Calculated properties

[HSE06 hybrid DFT] O₄V₂Zn in I4₁/amd, #141, +3% biaxial strain in the (001) plane: max. atomic spin moment ms = 1.824 μ_B [observed: unstrained O4V2Zn (I41/amd): ordered moment 0.65 μB (for V, 1.8 K, neutron powder diffraction)]
[SCAN+rVV10] CsK₂O₂Rh in I4/mmm, #139, +1% biaxial strain in the (001) plane: max. atomic spin moment ms = 1.382 μ_B
[AM05] CuCrO2 in P63/mmc, spins 90° spiral: max. atomic spin moment ms = 2.795 μ_B, relative energy (ferromagnetic start = 0) = -1.552 meV per Cr atom [observed: CuCrO2 (R-3m): ordered moment 2.8 μB (for Cr, give or take 0.2, the largest moment of an elliptical helix, at 5 K, by neutron diffraction, on a single crystal)]
[r²SCAN50] Na2BaMnP2O8 in P-3m1: max. atomic spin moment ms = 4.677 μ_B
[PBEsol+SOC] Cl₆K₂LiTi in P-3m1, #164: max. atomic spin moment ms = 0.855 μ_B, magnitude of the largest atomic orbital magnetic moment = 0.058 μ_B
[HSE06 hybrid DFT] CrSCl in Pmmn, +1% biaxial strain in the (001) plane, other dimensions held: max. atomic spin moment ms = 2.846 μ_B
[HSE06 hybrid DFT] AlCr₄CuSe₈ in F-43m, #216, -1% uniaxial strain along [110]: max. atomic spin moment ms = 3.192 μ_B
[HSE06 hybrid DFT] SrMnCl4 in P2/m, spins up-up-down: max. atomic spin moment ms = 4.589 μ_B, E − E(FM start) = -0.149 meV per Mn atom
[HSE06 hybrid DFT] BaVCl6 in R-3, spins 120° spiral: max. atomic spin moment ms = 1.028 μ_B
[DFT (PBEsol)] GeNiTi in P-6m2, #187, on the lattice of TiIrGe (remark: doubtful): max. atomic spin moment ms = 0.000 μ_B
[MS0] F₆FeTl in R-3, #148: max. atomic spin moment ms = 4.283 μ_B
[HSE06 hybrid DFT] FeLa₂LiO₆ in R-3, #148, +1.5% uniaxial strain along [0001] (remark: not the ground state): max. atomic spin moment ms = 2.719 μ_B, strain energy = 1.701 meV per atom, longitudinal stress in uniaxial tension (+) or compression (−) = 3.227 GPa